When ordered ZrW0.5Mo1.5 (space group R-3m) is calculated with PET-OMat-S (machine-learned potential), the mean atomic volume is 18 Å^3/atom.
When neutral interstitial La in RhLa4O7 (space group C2/m) (36 atoms per supercell) is calculated with r2SCAN+D3(BJ)-ATM, the average DOS within approximately ±0.4 eV of the Fermi level is 0.001 states/eV per atom.
We ran DFT-r2SCAN on a neutral Ru vacancy in AgRuCa2O6 (space group R3) (40-atom cell, chemical potentials of the pure elements) and found that its formation energy is 7.5 eV.
We ran DFT-PBEsol on a neutral Al antisite on the Nb site in AlMo4Nb2Ti (space group R-3m) (32 atoms per supercell) and found that its average DOS within approximately ±0.4 eV of the Fermi level is 0.936 states/eV per atom.
We ran PET-OMat-S (machine-learned potential) on Ag3CrSe4 (space group P-43m) and found that its B0 is 19 GPa.
When MoNb7 (space group I4/mmm) is calculated with DFT-PBEsol, the lowest ω_opt(Γ) (< 0 if imaginary) is 112.0 cm⁻¹.
We ran DFT-PBEsol on the (11-20) surface of CaYPd4Al2 (space group P-6m2) (6.5 Å film) and found that its E_surf is 1.4 J m⁻².
We ran DFT-PBEsol on thortveitite-type manganese pyrovanadate and found that its mean atomic volume is 12 Å^3/atom. In the lab, it shows a volume of 12.85 Å³/atom (diffraction).